First-principles data

BiNbTe4 (space group Pmn21), (100) facet, t_film = 7.6 Å by DFT (PBEsol) -> specific surface energy 0.31 J m⁻²
WTe2 (space group R3m) by HSE06@PBE -> calculated band gap Eg 1.26 eV; vs experimental value: WTe2 (1T' monolayer, Pmn21): band gap 0.06 eV (monolayer, film, ARPES)
Pt2Si3 (space group P63/mmc) by PW91 -> DOS within ~0.2 eV of EF 0.292 states/eV per atom
B2NP (space group R3m), (11-20) surface, 8.7 Å film by revPBE -> calculated minimum direct band gap 1.064 eV
zinc selenide (space group P4/nmm), sheet, N = 2 layers by PBE+D3(BJ) -> energy of cleavage 0.40 J m⁻²
HfZr (space group P-6m2), (11-20) surface, 6.4 Å film by DFT (PBE) -> avg. NN distance rNN 3.017 Å, slab thickness d between the centres of the outermost atoms 4.520 Å, minimum atomic pair distance r_min 3.015 Å
VTaTe4 (space group P2/m), sheet, N = 2 layers by PBE+D3(BJ) -> work function φ 4.50 eV
WRu3 (space group P63/mmc) by PET-OMAD-S (machine-learned potential) -> cell volume per atom 13.9 A^3/atom
BaCuGaP2 (space group I-4m2) by PET-OMAD-S (machine-learned potential) (remark: without LO-TO splitting) -> maximum zone-center phonon frequency (no LO-TO splitting) 299 cm-1
Ti6C5N (space group P-3m1), Hf_Ti (site 3 of 3), Hf doping level: 16.7% by r2SCAN meta-GGA -> lattice parameter a 3.095 Å, c lattice constant 15.12 Å, mean dopant-site bond length (CN = 6) 2.258 Å, relative variation of the volume per atom 3.913 %
Ca3MgOF6 (space group Pmn21) by DFT (PBEsol) -> enthalpy of mixing ΔH_mix from the P42/nmc end members Mg4OF6 and Ca4OF6 24.13 meV atom⁻¹
Zn4Te3Se (space group P-43m) by DFT (PBEsol) -> B0 53 GPa